Simulation summary

## HfO2 (hafnium oxide) (Pca21, orthorhombic)
DFT-LDA results
volume: 10.7 Å³ per atom
lab value: HfO2 (P21/c): volume 11.53 Å³/atom (diffraction)